| compound | space group | system | observed | method | remark | result |
|---|---|---|---|---|---|---|
| hexagonal ZnS | - | - | - | a hybrid's calculation of manganese's light (HSE06 ΔSCF on r2SCAN+U's structure, scaled to measurement) | - | Mn²⁺ emission energy 2.133 eV |
| SrZn2P2 | P-3m1 | - | - | r2SCAN | - | average volume per atom 20 A^3/atom |
| Pt2Ge5 | C2/c | oxygen interstitial (O_i) | - | r2SCAN | with the framework broken | binding energy of a single interstitial O atom 1.23 eV |
| Y7ZnIn8Te16 | Cm | - | - | HSEsol | - | magnetization M 0.0 Bohr magnetons per atom |
| (01-18)-oriented Zr3TaN4 surface | R-3m | - | - | r2SCAN | on (01−18), nearest to N and Ta | DFT-r2SCAN reaction barrier for NH3 dissociation from the adsorbed molecular precursor 0.83 eV; dissociative chemisorption energy of NH3 with fragments on neighbouring sites at the r²SCAN level -0.29 eV; transition-state (TS) energy for NH3 splitting at the r2SCAN level -0.088 eV |
| Y2ZrN3 | C2/m | - | - | r2SCAN | - | theoretical density 6.33 g/cm³; energy above the convex hull of competing phases 3 meV atom⁻¹; cohesive energy E_c 6.69 eV atom⁻¹; DOS at the Fermi level 0.18 per eV per atom |
| (011)-oriented La8OsV7O32 surface | P1 | - | - | r2SCAN | - | γ_surf 0.6 J/m2 |
| (100)-oriented orthorhombic ZnSb surface | - | - | - | r2SCAN+rVV10 | - | γ_surf 0.6 J/m2 |
| monoclinic TaS3 | - | - | volume = 18.55 Å³/atom (293 K, diffraction) | r2SCAN+rVV10 | - | average volume per atom 19 A^3/atom |
| D03 TaW3 | - | sulfur interstitial (S_i) | - | r2SCAN | - | lattice volume expansion due to a single sulfur interstitial 20.0 Å3; change in the cell's net magnetic moment due to a single sulfur interstitial 0.00 μ_B |
| MgTeO4 | P2/c | - | - | HSE06 | - | calculated E_g^dir 3.80 eV; calculated energy gap including spin-orbit interaction 3.70 eV |
| (10-12)-oriented Nb2CP MAX phase surface | - | - | - | PBEsol | - | workfunction 3.6 eV |